With r²SCAN, we obtain for LaZnO2 (space group P4mm) a volume of 14.6 Å3/atom. Calculations on MoTcO5 (space group C2) with r²SCAN+U yield a volume of 14.6 Å3/atom. Calculations on CrRhSn2 (space group P21) with r²SCAN yield a volume of 18.1 Å3/atom. With r²SCAN+rVV10, we obtain for SiTeO$_{5}$ (space group #33) a volume of 13.1 Å3/atom. With r²SCAN, we obtain for Ta$_{3}$V (space group #11) (nonmagnetic calculation) a volume of 17.1 Å3/atom. With r²SCAN, we obtain for Sm$_{2}$Co$_{2}$Si$_{2}$B (space group #12) a volume of 16.3 Å3/atom. With r²SCAN, we obtain for Pd2PtCuHg2 (space group P3m1) a volume of 16.2 Å3/atom. Calculations on ScFeGe (space group #189) with r²SCAN yield a volume of 16.4 Å3/atom. In the lab, Bi (R-3m) shows a volume of 34.99 Å³/atom (4 K, diffraction). Calculations on rhombohedral Bi (space group R-3m) with r²SCAN+rVV10 yield a volume of 35.6 Å3/atom. With r²SCAN, we obtain for Zr2TiBe3Si3 (space group P-62m) a volume of 14.0 Å3/atom. Calculations on LaCu5Si (space group P-62m) with r²SCAN yield a volume of 15.9 Å3/atom. Calculations on Zn$_{2}$C (space group #224) with r²SCAN+rVV10 yield a volume of 14.5 Å3/atom. Calculations on SrBi$_{2}$NiSe$_{5}$ (space group #11) with r²SCAN yield a volume of 28.3 Å3/atom. In the lab, Mn2SiO4 (Pnma) shows a volume of 11.62 Å³/atom (diffraction). Calculations on Mn$_{2}$SiO$_{4}$ (space group #122) with r²SCAN+U yield a volume of 12.3 Å3/atom. Experimentally, TiO2 (P42/mnm) has a volume of 10.41 Å³/atom (diffraction). With r²SCAN, we obtain for TiO2 (space group Pnma) a volume of 16.4 Å3/atom. Calculations on Ba2ZrO3 (space group Immm) with r²SCAN yield a volume of 19.2 Å3/atom. Calculations on V4PoTe3 (space group Pmm2) with r²SCAN+rVV10 yield a volume of 23.3 Å3/atom. With r²SCAN, we obtain for MgCoCu (space group #115) a volume of 13.7 Å3/atom. With r²SCAN, we obtain for MoBC (space group P63mc) a volume of 8.9 Å3/atom. With r²SCAN+U, we obtain for RuV$_{2}$O$_{6}$ (space group #7) a volume of 10.1 Å3/atom. With r²SCAN, we obtain for BaFe4Sb12 (space group Im-3) a volume of 23.3 Å3/atom. With r²SCAN, we obtain for CaSc$_{5}$Mn$_{3}$ (space group #2) a volume of 23.1 Å3/atom. With r²SCAN, we obtain for ZrFeSn$_{2}$ (space group #65) a volume of 19.9 Å3/atom. With r²SCAN, we obtain for HfV$_{2}$Co (space group #160) a volume of 14.8 Å3/atom. With r²SCAN+rVV10, we obtain for ZnGaPO (space group #33) a volume of 15.4 Å3/atom. With r²SCAN, we obtain for Ba3CS (space group P4/nmm) a volume of 40.9 Å3/atom. Calculations on RbKAgO(NO3) (space group P4) with r²SCAN yield a volume of 19.0 Å3/atom. Calculations on MgPtTe (space group #216) with r²SCAN+rVV10 yield a volume of 21.1 Å3/atom. With r²SCAN+rVV10, we obtain for Bi2AlO5 (space group C2/c) a volume of 14.4 Å3/atom. Calculations on Ba$_{2}$NiThO$_{6}$ (space group #166) with r²SCAN yield a volume of 15.7 Å3/atom. Calculations on MgAu$_{2}$S$_{2}$ (space group #92) with r²SCAN+rVV10 yield a volume of 22.7 Å3/atom. With r²SCAN+rVV10, we obtain for MgTaSbO6 (space group Cmmm) a volume of 11.2 Å3/atom.